First-principles data

compound; symmetry; case; method; remark; result; measured
cubic perovskite barium zirconium oxide; -; -; G0W0 from r2SCAN (with r2SCAN's spin-orbit coupling added); -; "calculated least direct gap by G0W0 with spin-orbit coupling 5.40 eV; calculated excess of the least direct gap over the band gap by G0W0 with spin-orbit coupling 0.28 eV"; -
AlGeO3; P-31m, trigonal; -; HSE; -; formation energy -2.35 eV per atom; -
orthorhombic calcium dihydride; -; (111)-oriented surface; r2SCAN+rVV10; -; surface energy 0.79 J/m²; -
ordered Hf0.5Ti0.5C; R-3m, rhombohedral; -; r2SCAN+rVV10; -; "shear modulus 192 GPa; Young's modulus 460 GPa"; -
Al4B6O15; R3; -; HSE; -; calculated least direct gap 7.94 eV; -
BiSb2S3; P-3m1, trigonal; -; r2SCAN+rVV10; -; "density 5.74 g/cm³; energy above competing phases 61 meV/atom; cohesive energy 3.16 eV/atom; states at Fermi level 0.05 per eV per atom"; -
GaZr3N4; Pm-3m, cubic; (110)-oriented surface; r²SCAN; -; surface energy 0.92 J/m²; -
alpha-CF4; C2/c; (110) surface; r2SCAN+rVV10; -; surface energy 0.09 J/m²; -
YMgGa; P-62m, hexagonal; -; r²SCAN; -; magnetic moment 0.00 μB per atom; -
Y2B4C; Immm, orthorhombic; -; r²SCAN; -; volume 11.7 Å³ per atom; -
La2Mg2Al15; R-3m; (01-11) surface; r²SCAN; -; surface energy 0.93 J/m²; -
anti-ReO3 tricopper nitride; -; -; r²SCAN; -; bulk modulus 129 GPa; bulk modulus = 114 GPa (powder, synchrotron X-ray diffraction in a diamond anvil cell)
Ti4CN3; R-3m, rhombohedral; -; r2SCAN+rVV10, for the best-conducting or the mean polarisation; above a zero of ε1 at 2.13 eV that is too damped to count; energy of the lowest plasmon for the best-conducting or the mean polarisation 12.55 eV; -
MnFe2Co4Ge; I4/mmm, tetragonal; (116)-oriented surface; r²SCAN; -; surface energy 2.44 J/m²; -
AgInTe2 (silver indium ditelluride); I-42d, tetragonal; -; AMSET without the carriers' screening of phonons (r2SCAN's bands fitted to HSE06's, with spin-orbit coupling); -; "mobility of holes at 300 K by AMSET 115 cm²/(V s); peak power factor with holes at 300 K by AMSET 10.1 μW/(cm K²); Seebeck coefficient with 10¹⁹ holes per cm³ at 300 K by AMSET 253 μV/K; peak figure of merit with holes at 300 K for an assumed lattice 0.24; mobility of holes at 300 K by AMSET along the second-best axis 103 cm²/(V s); rate at which polar phonons scatter holes in the pure crystal at 300 K 31.7 per ps"; hole mobility = 100 cm²/(V s)
Cd2Sn2AsP3; C2, monoclinic; -; r2SCAN+rVV10; -; "density 5.06 g/cm³; energy above competing phases 2 meV/atom; cohesive energy 3.07 eV/atom"; -
Mg2Sn3O8; P6_3mc, hexagonal; -; r²SCAN; -; "Debye mean of the sound speeds 3.65 km/s; highest sound speed in any direction 7.29 km/s; lowest sound speed in any direction 2.82 km/s; acoustic impedance of a polycrystal 34.8 MRayl; least lattice thermal conductivity at 300 K by Cahill's model 1.15 W/(m K)"; -
Ag2CdSiS4; Pc, monoclinic; temperature: 600, bands: hse06, carriers: electrons, doping: 19; strained cells' stresses (r2SCAN); -; longitudinal modulus, as AMSET was given it 82 GPa; -
KIrSe2; R-3m, rhombohedral; temperature: 300; r²SCAN; -; "lattice thermal conductivity in its best direction at 300 K by the Boltzmann equation in r2SCAN 8.49 W/(m K); mean lattice thermal conductivity with one isotope of each element at 300 K by the Boltzmann equation in r2SCAN 6.48 W/(m K); share of the heat-carrying phonons' scattering that is by four-phonon collisions at 300 K by the Boltzmann equation in r2SCAN 10.2 %; free path beyond which half of the heat is carried at 300 K by the Boltzmann equation in r2SCAN 27.4 nm; lattice thermal conductivity along a at 300 K by the Boltzmann equation in r2SCAN 8.49 W/(m K); lattice thermal conductivity along b at 300 K by the Boltzmann equation in r2SCAN 8.49 W/(m K)"; -
Ca2PF; Pmmn, orthorhombic; -; r²SCAN; -; "lattice thermal conductivity in its best direction at 300 K by the Boltzmann equation in r2SCAN 8.08 W/(m K); rise in the lattice thermal conductivity in r2SCAN at 300 K with one isotope of each element 1.26 %"; -
KRh4Sb12; Im-3, cubic; (110)-oriented surface; r²SCAN; -; surface energy 0.82 J/m²; -
Ti4Ir3; I4/mmm, tetragonal; -; r²SCAN; -; "shear modulus 85 GPa; Young's modulus 225 GPa"; -
Ru2NbAl; Fm-3m, cubic; -; r²SCAN; -; magnetic moment 0.00 μB per atom; -
ThTc2Al10; Cmcm, orthorhombic; (010)-oriented surface; r²SCAN; -; work function 4.38 eV; -
AgMn2(PO4)2; P-1; -; r2SCAN+U; -; bulk modulus 78 GPa; -
Cu23Sn6; Fm-3m, cubic; -; r²SCAN; -; volume 14.1 Å³ per atom; -
Ba3Al2N4; Pnna; -; Boltzmann equation in r2SCAN; -; "share of the lattice thermal conductivity that is tunnelling between modes at 300 K by the Boltzmann equation in r2SCAN 16.15 %; ratio of the best direction's lattice thermal conductivity to the worst's at 300 K by the Boltzmann equation in r2SCAN 3.28; lattice thermal conductivity in r2SCAN at 300 K in the worst direction 1.69 W/(m K); mean width of the phonons, as a share of their frequency, at 300 K by the Boltzmann equation in r2SCAN 1.96 %; mean lattice thermal conductivity at 300 K by the Boltzmann equation in r2SCAN 3.00 W/(m K)"; -
CuCd2InS4; I-42m, tetragonal; -; GGA-PBEsol; -; magnetic moment 0.00 μB per atom; -
SrZrTeO6; P312, trigonal; -; r²SCAN; -; volume 14.9 Å³ per atom; -
face-centered cubic yttrium; -; -; r²SCAN; -; "spin polarisation of the current, negative for the minority spin 0.00 %; lowest plasma frequency of any direction 4.14 eV; highest plasma frequency of any direction 4.14 eV; resistivity times mean free path 10.6 10⁻¹⁶ Ω m²; resistivity times mean free path, along the best axis 10.6 10⁻¹⁶ Ω m²; resistivity times mean free path, along the worst axis 10.6 10⁻¹⁶ Ω m²"; -
Mo12Co17; R3m; -; r²SCAN; -; "shear modulus 35 GPa; Young's modulus 100 GPa"; -
sodalite-type Sr4Al6O12Se; -; -; r2SCAN+rVV10; -; magnetic moment 0.00 μB per atom; -